Q: What does vdW-DF3-opt2 give for NaI (Fm-3m)?
A: The E_form is -1.3 eV per atom.
Measurements on it find a formation enthalpy of -287.9 kJ/mol, or -1.492 eV/atom (rock salt (B1), 298 K).

Q: What does r2SCAN0 give for cubic AlP?
A: The E_form is -0.8 eV per atom.
When it is measured, the formation enthalpy is -167 kJ/mol (zinc blende, 298 K).

Q: What does vdW-DF2 give for ScGdS3 (Pnma)?
A: The E_form is -2.2 eV per atom.

Task: estimate the B3LYP result for tetragonal KN3 (I4/mcm).
Answer: E_form 0.0 eV per atom
As measured, it has a formation enthalpy of -0.00358 eV/atom.

Q: What does SCAN give for ilmenite TiMgO3?
A: The E_form is -3.3 eV per atom.
Experimentally, it has a formation enthalpy of -1570 kJ/mol (298 K, Kubaschewski's thermochemical tables).

Task: estimate the r2SCAN0 result for RbScSe2O6 (P63mc).
Answer: E_form -1.9 eV per atom

Task: estimate the GGA-PBEsol result for Pb3BiP3O12 (Cc).
Answer: E_form -2.0 eV per atom

Task: estimate the revPBE+D3 result for GdIn3 (Pm-3m).
Answer: E_form -0.5 eV per atom

Task: estimate the RPBE result for B1 RbI.
Answer: E_form -1.5 eV per atom
As measured, RbI (Fm-3m) has a formation enthalpy of -328 kJ/mol, or -1.7 eV/atom (298 K).

Task: estimate the SCAN result for Be4Si2O7(OH)2 (Cmc21).
Answer: E_form -2.7 eV per atom

Task: estimate the PBE0 result for La2MgTiO6 (P21/c).
Answer: E_form -3.4 eV per atom

Q: What does MS2 give for CdI2-type HfTe2?
A: The E_form is -0.8 eV per atom.

Q: What does HSE06 give for Co4Nb2O9 (P-3c1)?
A: The E_form is -2.1 eV per atom.

Q: What does HSEsol give for Ba3P3O10Cl (Pca21)?
A: The E_form is -2.9 eV per atom.

Task: estimate the LDA result for defect chalcopyrite Ga2ZnSe4 (I-4).
Answer: E_form -0.6 eV per atom

Task: estimate the vdW-DF2 result for trippkeite CuAs2O4.
Answer: E_form -1.1 eV per atom